Calculated properties

| Formula | Space group | Case | Functional | Remark | Average volume per atom [Å³ per atom] | expt. |
|---|---|---|---|---|---|---|
| NaAlPo2 | I4/mcm | - | DFT (PBEsol) | - | 30.2 | - |
| CaF2-type cobalt disilicide | - | +3% biaxial strain in the (110) plane | DFT (PBEsol) | - | 12.8 | unstrained CoSi2 (Fm-3m): volume = 12.87 Å³/atom (diffraction) |
| Cu4PtTi | #216 | - | WC | - | 12.7 | - |
| Si4CGe3 | #115 | - | GFN1-xTB (tight binding) | - | 19.4 | - |
| Ag2KSbSe4 | #121 | +1% biaxial strain in the (100) plane | HISS | - | 29.6 | - |
| ordered Sc0.75In0.25N | #221 | at 5 GPa | DFT (r2SCAN) | - | 11.5 | - |
| GaIn2As3 | #156 | - | DFT (r2SCAN) | - | 26.6 | - |
| copper aluminum ditelluride (CuAlTe2) | #6 | - | rev-vdW-DF2+U | doubtful | 26.5 | - |
| AlIn2Sb3 | #8 | - | hybrid DFT (HSE06) | - | 25.9 | - |
| Sb2S2Te | #166 | -0.75% biaxial strain in the (0001) plane | PBEsol+D3 | - | 25.1 | - |
| AgCu3Mg4Ba4 | #107 | - | PET-MAD-S 1.6 (machine-learned potential) | - | 30.1 | - |
| tetragonal silver cadmium iodide | #121 | +2.4% biaxial strain in the (100) plane | DFT (r2SCAN) | - | 39.1 | - |
| SrCaSc4O8 | F-43m | - | r2SCAN+D3(BJ)-ATM | - | 13.6 | - |
| 2H delafossite copper gallium oxide | - | - | DFT (r2SCAN) | - | 10.9 | CuGaO2 (R-3m): volume = 11.32 Å³/atom (diffraction) |
| AuCuY2 | #225 | - | DFT (r2SCAN) | - | 22.0 | - |
| PbNa2GeTe3Se | #8 | - | DFT (PBEsol) | - | 28.7 | - |